r2SCAN+rVV10 run on orthorhombic CsYZnSe3 (cesium yttrium zinc selenide) [Cmcm] finished: volume per atom = 29.6 A^3/atom [experiment: volume = 29.82 Å³/atom (153 K, diffraction)]